Calculated properties

crystal; space group; system; observed; functional; remark; atomic volume [A^3/atom]
C4S6; P21/c; -3% biaxial strain in the (010) plane; unstrained C4S6 (P21/c): volume 19.03 Å³/atom (293 K, diffraction); rVV10; -; 18.7
LuCu2O4; I41/a; -1% uniaxial strain along [001]; -; SevenNet-l3i5 (machine-learned potential); -; 10.7
SbGaO3; P4mm; -; -; rev-vdW-DF2; -; 12.6
Ga3AlN2As2; Pm; -; -; PET-OMat-S (machine-learned potential); -; 16.8
RhRu3; Pmm2; -; -; DFT-PBEsol; -; 13.4
Lu; P63/mmc; -; volume 29.69 Å³/atom (diffraction); MACE-MPA-0 (machine-learned potential); -; 29.1
ZrTa3Pt2Ge4; P1; P1 order with 44% unlike pairs; -; PET-OMAD-S (machine-learned potential); -; 16.5
Pb3Hg5S8; P3m1; -; -; DFT-r2SCAN; -; 29.3
hexagonal delafossite CuYO2; -; -2.4% biaxial strain in the (10-10) plane; -; DFT-PBEsol; -; 14.6
Ru3Mn; Pmmn; +2.4% biaxial strain in the (001) plane; -; PET-OMat-S (machine-learned potential); -; 13.6
Al2ZnCu3; Imma; -1.2% biaxial strain in the (001) plane; -; DFT-PBEsol; -; 12.5
Co5AlCu; I4mm; -0.8% biaxial strain in the (001) plane; -; DFT-PBEsol; -; 10.8
rock-salt hafnium monocarbide; Fm-3m; -; -; DFT (LDA); -; 12.0
PtHf3Se8; P1; -3% biaxial strain in the (001) plane; -; SevenNet-l3i5+D3(BJ) (machine-learned potential); -; 22.2
Ga6Co5Mn; Cmmm; -; -; PET-OMat-S (machine-learned potential); -; 12.1
ZnZr6Sb2; P-62m; at 1 GPa; -; DFT-r2SCAN; -; 21.8
InPd6V; P4/mmm; at 10 GPa; -; DFT-PBEsol; -; 14.1
Al4ZrGeO10; Amm2; -; -; rigid-ion Morse (force field); -; 10.5
rock-salt zinc(II) selenide; -; at 4 GPa; ZnSe (F-43m) at ambient pressure: volume 22.55 Å³/atom (diffraction); DFT-r2SCAN; -; 18.0
HfS3; P21/m; -0.5% uniaxial strain along [010]; -; r2SCAN+D3(BJ); -; 20.2
Rb4HfTe4; I-42m; -; -; DFT-r2SCAN; -; 59.2
Ag2SrS2; I41/amd; +1.5% uniaxial strain along [100]; -; DFT-PBEsol; -; 23.2
Mg (magnesium metal); I4/mmm; -; Mg (P63/mmc): volume 23.24 Å³/atom (diffraction); MEAM (force field); doubtful: it relaxed to a cell whose proportions differ from the given one's by over 8%; 22.8
WMo15; Pm-3m; -; -; r2SCAN+SOC; -; 15.6
Al4Cr; I4/m; -; -; DFT-HSE06; -; 14.3
Al4In2N3As3; P3m1; -; -; N12; -; 17.3
Au7Ge; Fm-3m; -; -; OFR2; -; 17.3
V2ScB6; P6/mmm; P6/mmm order with 50% unlike pairs; -; PET-OMat-S (machine-learned potential); -; 8.5
TaAu2Pd; Pmmn; -; -; WC; -; 16.3
GaInB2P4; C2; C2 order; -; DFT-HSE06; -; 16.6
CoTeBr; P21/m; -; -; r2SCAN+rVV10; -; 23.1
CdBa3O4; Cmmm; -; -; DFT (LDA); -; 18.3